Computed values

Within PBEsol, a (11-20)-oriented surface of Ti<sub>4</sub>HgPbC<sub>2</sub> [No. 187] (6.3 Å thick film) is found to have a density of states within about 0.2 eV of the Fermi level of 0.970 states/eV per atom.
cuprite-type Ag<sub>2</sub>O [No. 224] was studied in vdW-DF-C09, where its calculated gap between filled and empty levels equals 0.086 eV.
A two-dimensional structure of Bi<sub>2</sub>Te<sub>3</sub> [No. 166] (3-layer slab) was studied in PBE+D3(BJ), where its cleavage energy equals 0.46 J/m².
Within PBEsol, a (010)-oriented surface of Li<sub>2</sub>AgCl<sub>3</sub> [No. 71] (10.5 Å thick film) is found to have a surface energy of 0.17 J/m².
Within PBE, a (0001)-oriented surface of hexagonal close-packed Zn (12.4 Å thick film) is found to have a work function of 4.07 eV. Experimentally, the (0001) surface of Zn (P63/mmc) has a work function of 4.4 eV (single crystal, (0001) face, photoemission).
Cu substituting for Zr in ZrHg3 [Pm-3m] (1 in 8) was studied in PBEsol, where its substitution energy equals 1.85 eV.
A (100)-oriented surface of GaAl<sub>2</sub>As<sub>3</sub> [No. 119] (6.0 Å thick film) was studied in r2SCAN+D3(BJ) (remark: doubtful: it includes the strain energy of another functional's geometry), where its surface energy equals 1.00 J/m².
Within PBEsol, a (10-11)-oriented surface of GeP<sub>3</sub> [No. 166] (5.1 Å thick film) is found to have a surface energy of 0.49 J/m².
Within PBE, Ti<sub>2</sub>WNiSi<sub>4</sub> [No. 6] is found to have a density of states within about 0.4 eV of the Fermi level of 0.446 states/eV per atom.
A (0001)-oriented surface of Nb<sub>3</sub>Te<sub>4</sub> [No. 176] (5.5 Å thick film) was studied in PBE, where its density of states within about 0.2 eV of the Fermi level equals 0.597 states/eV per atom.
Within GLLB-SC, MoSeTe [P63mc] is found to have a calculated smallest direct gap of 1.546 eV.
A (10-10)-oriented surface of Mo<sub>3</sub>TlTe<sub>3</sub> [No. 176] (8.4 Å thick film) was studied in PBEsol, where its work function equals 3.66 eV.
Within PBE+D3(BJ), TiSnS<sub>2</sub>Se<sub>2</sub> [No. 6] is found to have a lattice constant a of 5.728 Å, a lattice constant b of 3.572 Å, a lattice constant c of 6.423 Å, a density of 4.910 g/cm³, a mean distance to the nearest neighbour of 2.506 Å and a β of the conventional cell of 90.45 °.
Within PBE, a (0001)-oriented surface of ordered In<sub>0.25</sub>Al<sub>0.75</sub> [No. 194] (7.7 Å thick film) is found to have a work function of 3.87 eV.
Within LDA, ordered Ge<sub>0.25</sub>Si<sub>0.75</sub> [No. 12] is found to have a volume of 20.1 Å³ per atom.
A (110) film of HfCd (about 9 Å thick ({100} on the underlying cubic axes), with Li for the outermost Cd) was studied in PBEsol, where its density of states within about 0.2 eV of the Fermi level equals 1.071 states/eV per atom.